Simulation summary

Task: estimate the r2SCAN+SOC result for Ti2PtAl3 [P3m1, no. 156].
Answer: density of states within about 0.2 eV of the Fermi energy 0.546 states/eV per atom

Measurements on Cs2NaFeCl6 (Fm-3m) find an ordered moment of 3.4 μB (for Fe, 1.5 K, neutron powder diffraction).
Task: estimate the HSE06 result for cesium sodium iron chloride double perovskite.
Answer: largest local spin magnetic moment μ_spin 4.197 μB

Q: What does PET-OMat-S (machine-learned potential) give for Ag3Al5 [P4mm]?
A: The average volume per atom is 16.8 Å^3/atom.

Q: What does HISS give for Y10PN [P2/m, no. 10] (+3% biaxial strain parallel to (001), zero out-of-plane strain)?
A: The density of states within about 0.4 eV of the Fermi energy is 1.042 states/eV per atom, the strain-induced change in total energy is 21.70 meV atom⁻¹ and the average in-plane stress (σ_xx + σ_yy)/2 (tensile > 0) is 3.615 GPa.